Calculated properties

## LaAlIrO6 (space group P-31c, no. 163)
DFT (r2SCAN) results
phonon cutoff frequency: 748 1/cm
centroid of the phonon DOS: 381 1/cm
first-moment Debye temperature: 730 K
maximum phonon gap: 43 1/cm
zero-point energy (ZPE): 70.8 meV atom⁻¹
constant-volume specific heat (Cv, 298 K): 0.365 J g⁻¹ K⁻¹

## β-Zr2N2S
DFT (r2SCAN) results
phonon cutoff frequency: 704 1/cm
highest LO phonon frequency at Γ: 694 1/cm
centroid of the phonon DOS: 350 1/cm
first-moment Debye temperature: 671 K
maximum phonon gap: 64 1/cm
zero-point energy (ZPE): 65.0 meV atom⁻¹

## AgMgAsO4 (space group I-4, no. 82)
DFT (r2SCAN) results
phonon cutoff frequency: 892 1/cm
highest LO phonon frequency at Γ: 892 1/cm
centroid of the phonon DOS: 367 1/cm
first-moment Debye temperature: 703 K
maximum phonon gap: 265 1/cm
zero-point energy (ZPE): 68.2 meV atom⁻¹

## Li2RhIn (space group F-43m, no. 216)
DFT (r2SCAN) results
phonon cutoff frequency: 407 1/cm
centroid of the phonon DOS: 225 1/cm
first-moment Debye temperature: 431 K
maximum phonon gap: 100 1/cm
zero-point energy (ZPE): 41.8 meV atom⁻¹
constant-volume specific heat (Cv, 298 K): 0.383 J g⁻¹ K⁻¹

## cubic perovskite SrMnO3
r2SCAN+U results
phonon cutoff frequency: 796 1/cm
highest LO phonon frequency at Γ: 702 1/cm
centroid of the phonon DOS: 327 1/cm
first-moment Debye temperature: 628 K
maximum phonon gap: 111 1/cm
zero-point energy (ZPE): 60.8 meV atom⁻¹

## Cu3CrS4 (space group P-43m, no. 215)
DFT (r2SCAN) results
phonon cutoff frequency: 432 1/cm
centroid of the phonon DOS: 223 1/cm
first-moment Debye temperature: 429 K
maximum phonon gap: 56 1/cm
zero-point energy (ZPE): 41.6 meV atom⁻¹
constant-volume specific heat (Cv, 298 K): 0.479 J g⁻¹ K⁻¹

## Sr2NbVO6 (space group I4/m, no. 87)
r2SCAN+U results
phonon cutoff frequency: 806 1/cm
centroid of the phonon DOS: 326 1/cm
first-moment Debye temperature: 626 K
maximum phonon gap: 80 1/cm
zero-point energy (ZPE): 60.7 meV atom⁻¹
constant-volume specific heat (Cv, 298 K): 0.477 J g⁻¹ K⁻¹

## Fe3Si (space group Fm-3m, no. 225)
DFT (r2SCAN) results
phonon cutoff frequency: 358 1/cm
centroid of the phonon DOS: 235 1/cm
first-moment Debye temperature: 451 K
maximum phonon gap: 0 1/cm
zero-point energy (ZPE): 43.7 meV atom⁻¹
constant-volume specific heat (Cv, 298 K): 0.454 J g⁻¹ K⁻¹
observed: Debye temperature 501 K (from elastic constants at 0 K)

## In3S4 (space group Fd-3m)
DFT (r2SCAN) results
phonon cutoff frequency: 298 1/cm
centroid of the phonon DOS: 157 1/cm
first-moment Debye temperature: 302 K
maximum phonon gap: 0 1/cm
zero-point energy (ZPE): 29.3 meV atom⁻¹
constant-volume specific heat (Cv, 298 K): 0.349 J g⁻¹ K⁻¹

## K4PtAs2 (space group R-3m, no. 166)
r2SCAN+rVV10 results
remark: may be too low, without LO-TO splitting
phonon cutoff frequency: 277 1/cm

## Ba2GeO4 (space group P21/c, no. 14)
DFT (r2SCAN) results
phonon cutoff frequency: 798 1/cm
highest LO phonon frequency at Γ: 798 1/cm
centroid of the phonon DOS: 287 1/cm
first-moment Debye temperature: 551 K
maximum phonon gap: 250 1/cm
zero-point energy (ZPE): 53.5 meV atom⁻¹

## NiRhAs (space group P4/nmm)
DFT (r2SCAN) results
phonon cutoff frequency: 317 1/cm
centroid of the phonon DOS: 181 1/cm
first-moment Debye temperature: 347 K
maximum phonon gap: 0 1/cm
zero-point energy (ZPE): 33.6 meV atom⁻¹
constant-volume specific heat (Cv, 298 K): 0.295 J g⁻¹ K⁻¹

## Ba2EuNbO6 (space group C2/c, no. 15)
DFT (r2SCAN) results
phonon cutoff frequency: 773 1/cm
centroid of the phonon DOS: 263 1/cm
first-moment Debye temperature: 504 K
maximum phonon gap: 149 1/cm
zero-point energy (ZPE): 48.9 meV atom⁻¹
constant-volume specific heat (Cv, 298 K): 0.344 J g⁻¹ K⁻¹

## α-Ce(SO4)2·4H2O
r2SCAN+rVV10 results
phonon cutoff frequency: 3473 1/cm
centroid of the phonon DOS: 878 1/cm
first-moment Debye temperature: 1684 K
maximum phonon gap: 1589 1/cm
zero-point energy (ZPE): 163.3 meV atom⁻¹
constant-volume specific heat (Cv, 298 K): 0.771 J g⁻¹ K⁻¹

## Er2O2Se (space group P-3m1, no. 164)
DFT (r2SCAN) results
phonon cutoff frequency: 569 1/cm
highest LO phonon frequency at Γ: 568 1/cm
centroid of the phonon DOS: 254 1/cm
first-moment Debye temperature: 488 K
maximum phonon gap: 71 1/cm
zero-point energy (ZPE): 47.3 meV atom⁻¹

## RuB (space group Immm)
DFT (r2SCAN) results
phonon cutoff frequency: 857 1/cm
centroid of the phonon DOS: 389 1/cm
first-moment Debye temperature: 746 K
maximum phonon gap: 83 1/cm
zero-point energy (ZPE): 72.3 meV atom⁻¹
constant-volume specific heat (Cv, 298 K): 0.329 J g⁻¹ K⁻¹